DFT results

With HSE, we obtain for CaClMgP [P6₃mc] a calculated band gap of 2.99 eV.
Calculations on BaCaO₄Si [Pnma] with HSE yield a calculated band gap of 6.46 eV.
With r²SCAN, we obtain for Al₃GeN₅Zn [P1] a calculated band gap of 3.02 eV.
Calculations on AlCuSTe [Cc] with HSE06 with spin-orbit coupling yield a calculated band gap of 2.27 eV.
Calculations on Li16Zn8Al16Se39 [P1] with HSE yield a calculated band gap of 3.21 eV.
With GW (G0W0@r²SCAN), we obtain for Al₈O₄₈OsW₁₁ [P1] (start: r²SCAN) a calculated band gap of 4.01 eV.
With GW (G0W0@r²SCAN), we obtain for Be₅CN₂ [P6₃mc] a calculated band gap of 3.30 eV.
Calculations on AlFe₃Mn [P2₁/c] with r²SCAN yield a calculated band gap of 0.00 eV.
Calculations on CsAgS [P4/nmm] with rev-vdW-DF2 yield a calculated band gap of 0.89 eV.
With HSE, we obtain for AlN₃Sr₃ [P2₁/c] a calculated band gap of 2.92 eV.
With DD-r²SCANH with spin-orbit coupling, we obtain for Al₂Ga₂Re₃Si₄Tc [P4mm] a calculated band gap of 0.69 eV.
With HSE, we obtain for Cd₇EuSe₈Te₈Zn₈ [R3m] a calculated band gap of 1.30 eV.
With HSE, we obtain for Ba₂MgO₃ [Immm] a calculated band gap of 2.84 eV.
With r²SCAN, we obtain for Be7C2N2 [P-4m2] a calculated band gap of 2.20 eV.
With r²SCANh, we obtain for AgH₂PS [P4̄] a calculated band gap of 2.51 eV.
Calculations on KLiCu2Si4O12 [C2/m] with HSEsol yield a calculated band gap of 2.99 eV.
With HSE, we obtain for InNbO3 [P21/c] a calculated band gap of 0.85 eV.
With HSE, we obtain for O₃RhTl [Pnma] a calculated band gap of 0.66 eV.
With r²SCAN, we obtain for Ge₂Si [P4̄2m] a calculated band gap of 0.61 eV.
With DD-RSH-CAM with spin-orbit coupling, we obtain for BiGa₂LaO₆ [Cmc2₁] a calculated band gap of 5.05 eV.
With HSE, we obtain for Be₂MgSe₄Zn [I4̄] a calculated band gap of 3.60 eV.
With an optimally tuned hybrid with spin-orbit coupling, we obtain for Mo₃Na₂O₁₀ [C2/c] a calculated band gap of 5.51 eV.
With DD-r²SCANH with spin-orbit coupling, we obtain for Ag₂GeHgS₄ [I4̄2m] a calculated band gap of 1.27 eV.
Calculations on rhombohedral Ba₂BiO₆Ta with HSE yield a calculated band gap of 3.59 eV. In experiments on Ba2BiO6Ta (R-3), the band gap is 3.2 eV (film, 40 nm, optical absorption).
Calculations on GeIn₁₄MnSe₁₆Te₈ [P1] with HSE yield a calculated band gap of 1.71 eV.
With HSE, we obtain for HfO₁₂V₄ [R3c] a calculated band gap of 3.36 eV.
With r²SCAN, we obtain for Ag₁₄SnZn [Amm2] a calculated band gap of 0.00 eV.
Calculations on In₂₃CmAs₈Se₂₄ [Cm] with HSE yield a calculated band gap of 0.95 eV.
With G0W0 with spin-orbit coupling, we obtain for Hf₃Ni₄Sb₄ [I4̄2m] a calculated band gap of 1.02 eV.
With HSE06+D3, we obtain for SSe [P3₂21] a calculated band gap of 2.26 eV.
Calculations on CdIr₂Se₄ [Fd3̄m] with HSE yield a calculated band gap of 1.63 eV.
Calculations on Ac₃BO₆ [Cmc2₁] with HSE yield a calculated band gap of 3.84 eV.